DFT results

With r²SCAN, we obtain for K2PbClF6 in Fm-3m (at 2 GPa) a V/N of 20 A^3/atom.

Calculations on fcc iridium with PBE yield a V/N of 15 A^3/atom. Measurements on it find a volume of 14.15 Å³/atom (diffraction).

Calculations on ordered Si0.5Ge0.5 in P3m1, No. 156 with GFN1-xTB (tight binding) yield a V/N of 23 A^3/atom.

Calculations on Y11Fe4In9 in Cmmm, No. 65 with PBE yield a V/N of 24 A^3/atom.

With optB88-vdW, we obtain for InBPSb in R3m, No. 160 a V/N of 23 A^3/atom.

Calculations on CoNiGeSi in Pmm2, No. 25 (under biaxial strain of +1.2% in the (010) plane) with PBEsol yield a V/N of 12 A^3/atom.

With SCAN, we obtain for rock salt zirconium carbide a V/N of 13 A^3/atom. In experiments on it, the volume is 12.98 Å³/atom (298 K, diffraction).

Calculations on Sr4RhVO8 in P4/mmm with PBE+U yield a V/N of 14 A^3/atom.

Calculations on TaNbN in P31m, No. 157 with r²SCAN yield a V/N of 13 A^3/atom.

Calculations on diplatinum silicide in P63/mmc, No. 194 with PBEsol yield a V/N of 15 A^3/atom. In the lab, Pt2Si (I4/mmm) shows a volume of 15.49 Å³/atom (diffraction).

Calculations on Si7C in P-43m, No. 215 with PBE yield a V/N of 18 A^3/atom.

Calculations on ordered SrTi0.5Hf0.5O3 in P4/mmm, No. 123 with MS2 yield a V/N of 13 A^3/atom.

With rigid-ion Morse (force field), we obtain for ordered Ba0.5Ca0.5TiO3 in P4mm, No. 99 (remark: doubtful: it relaxed to a cell whose proportions differ from the given one's by over 8%) a V/N of 12 A^3/atom.

Calculations on Ti3Ta2Ru4Cu in P4mm, No. 99 (under biaxial strain of +1.6% in the (001) plane) with MACE-MPA-0 (machine-learned potential) yield a V/N of 15 A^3/atom.

Calculations on Li4AsH in I41/a, No. 88 ([001] axis strained uniaxially by -1.5%) with PBEsol yield a V/N of 15 A^3/atom.

With PET-MAD-S 1.6 (machine-learned potential), we obtain for Ta2Nb5VN8 in P3m1 (at 9 GPa) a V/N of 12 A^3/atom.

With non-SCC DFTB (tight binding), we obtain for 19H-silicon carbide in P3m1, No. 156 (under biaxial strain of -1% in the (10-10) plane) a V/N of 10 A^3/atom. Experiment gives unstrained SiC (P3m1) a volume of 10.34 Å³/atom (diffraction).

With PBEsol, we obtain for CdCuO2 in P3m1, No. 156 ([0001] axis strained uniaxially by +0.8%) a V/N of 14 A^3/atom.

With PET-OMat-S+D3(BJ) (machine-learned potential), we obtain for alpha-manganese sulfate (under biaxial strain of +1.5% in the (100) plane) a V/N of 12 A^3/atom. As measured, unstrained MnSO4 (Cmcm) has a volume of 12.09 Å³/atom (diffraction).

Calculations on Ti4HgPbC2 in P-6m2, No. 187 (under biaxial strain of +1% in the (11-20) plane) with PBEsol yield a V/N of 15 A^3/atom.

With PET-OMat-S (machine-learned potential), we obtain for TaSbO5 in Pmma, No. 51 (under 8 GPa) a V/N of 14 A^3/atom.

Calculations on ZrSiC2 in P63mc, No. 186 with PBEsol yield a V/N of 13 A^3/atom.

Calculations on W in Im-3m with r²SCAN yield a V/N of 16 A^3/atom. In the lab, it shows a volume of 15.85 Å³/atom (diffraction).

With PBE, we obtain for Cs2Cd3N2Se in P6/mmm a V/N of 37 A^3/atom.